Crystal & Space group & Case & measured & Method & Remark & Result \\
\hline
HgInS2 & P63/mmc & - & - & PBE & - & density of states within about 0.2 eV of the Fermi energy 0.263 states/eV per atom \\
Li2ScTaCo4 & R-3m & on the lattice of Li2ScTaRh4 & - & rSCAN & - & density of states within about 0.2 eV of the Fermi energy 0.772 states/eV per atom \\
Al4As3N & P-43m & - & - & PBEsol & doubtful & density of states within about 0.2 eV of the Fermi energy 0.042 states/eV per atom \\
CaF2-type PtAl2 & - & - & - & WC & - & density of states within about 0.2 eV of the Fermi energy 0.393 states/eV per atom; Fermi velocity averaged over the Fermi surface 9.977 10⁵ m/s \\
L10 FePd & P4/mmm & at p = 2.5 GPa & FePd (P4/mmm) at ambient pressure: ordered moment = 3.01 μB (for Fe, extrapolated from room temperature to 0 K, by neutron diffraction) & PBE & - & density of states within about 0.2 eV of the Fermi energy 0.678 states/eV per atom; Fermi velocity averaged over the Fermi surface 4.520 10⁵ m/s; spin polarization near E_F -58.99 %; maximum site-projected spin moment 3.016 μB \\
LaMn2Si2 & I4/mmm & +1.5% (001) biaxial strain & unstrained LaMn2Si2 (I4/mmm): ordered moment = 2.4 μB (for Mn, roughly, the total moment in a canted structure, at 2 K, by neutron diffraction) & PBEsol & - & density of states within about 0.2 eV of the Fermi energy 0.603 states/eV per atom; spin polarization near E_F -12.49 %; maximum site-projected spin moment 1.768 μB; strain energy 4.282 meV per atom; average in-plane stress (tensile positive) 2.875 GPa \\
HfZrCN & P21/m & - & - & LDA & - & density of states within about 0.2 eV of the Fermi energy 0.257 states/eV per atom \\
Hf2CN & C2/m & - & - & vdW-DF-cx & - & density of states within about 0.2 eV of the Fermi energy 0.227 states/eV per atom \\
RuTaO4 & Cmmm & at 15 GPa & - & LDA & - & density of states within about 0.2 eV of the Fermi energy 0.553 states/eV per atom \\
TaRe & Cmmm & - & - & r²SCAN & - & density of states within about 0.2 eV of the Fermi energy 0.453 states/eV per atom; Fermi velocity averaged over the Fermi surface 7.512 10⁵ m/s \\
NbSn2S4Se2 & P3m1 & - & - & PBEsol & - & density of states within about 0.2 eV of the Fermi energy 0.279 states/eV per atom \\
Tl & Im-3m & - & - & SCAN & - & density of states within about 0.2 eV of the Fermi energy 0.452 states/eV per atom; Fermi velocity averaged over the Fermi surface 12.65 10⁵ m/s; ΔE vs. HCP 6.92 meV per atom \\
TaW2N3 & R32 & - & - & PBE & - & density of states within about 0.2 eV of the Fermi energy 0.462 states/eV per atom \\
CaGa6 & Pm-3m & - & - & PBEsol & - & density of states within about 0.2 eV of the Fermi energy 0.233 states/eV per atom \\
Li2NbSe2 & P-4m2 & +2.4% (001) biaxial strain & - & WC & - & density of states within about 0.2 eV of the Fermi energy 0.807 states/eV per atom \\
TiSiP2I2 & Pm & at p = 0.5 GPa & - & rev-vdW-DF2 & - & density of states within about 0.2 eV of the Fermi energy 0.319 states/eV per atom \\